Simulation summary

Compound & Symmetry & System & experiment & Method & Result \\
\hline
hexagonal Fe$_6$NbGe$_6$ & #191 & - & a = 5.032, c = 8.047 Å (powder X-ray diffraction) & PBE & unit-cell parameter a 5.036 Å; cell parameter along the c axis 8.070 Å \\
In5P3Sb2 & Cm & +2.4% biaxial strain in the (001) plane & - & r2SCAN+rVV10 & calculated band gap 0.22 eV \\
CsCl-type LaZn & Pm-3m & - & - & WC & density of states within about 0.2 eV of the Fermi energy 0.996 states/eV per atom; Fermi velocity averaged over the Fermi surface 4.455 10⁵ m/s \\
rock-salt CaO & Fm-3m & - & formation enthalpy -635.5 kJ/mol (298.15 K) & PBE & ΔE$_f$ -3.17 eV atom⁻¹ \\
α-AuTi3 & Pm-3m & - & - & PW91 & ΔE$_f$ -0.24 eV atom⁻¹ \\
cubic perovskite lead hafnium oxide & - & - & PbHfO3 (Pbam): volume 13.97 Å³/atom (diffraction) & PBE & volume per atom 14.4 Å^3/atom \\
cubic trigermanium tetranitride (Ge$_3$N$_4$) & #220 & - & - & PBEsol & volume per atom 11.3 Å^3/atom \\
rhombohedral RuMgAs$_2$ & #160 & - & - & PET-OMat-S (machine-learned potential) & volume per atom 23.7 Å^3/atom \\
cubic thallium lead triiodide (TlPbI$_3$) & #221 & lattice parameters set to CsPbI$_3$ values & unstrained TlPbI3 (Cmcm): band gap 2.17 eV (single crystal, UV-vis-IR absorption spectroscopy) & PBE0 & calculated band gap 2.70 eV \\
cubic RuCa$_2$H$_6$ & #225 & - & - & HSE06 & calculated band gap 3.97 eV \\
tetragonal AlCuAg$_2$ & #123 & - & - & EAM (force field) & lowest zone-center optical phonon frequency (negative if imaginary) 108.2 cm-1 \\
Mg4SSeTe2 & P1 & - & - & PET-OMAD-S (machine-learned potential) & ΔE$_f$ -1.05 eV atom⁻¹ \\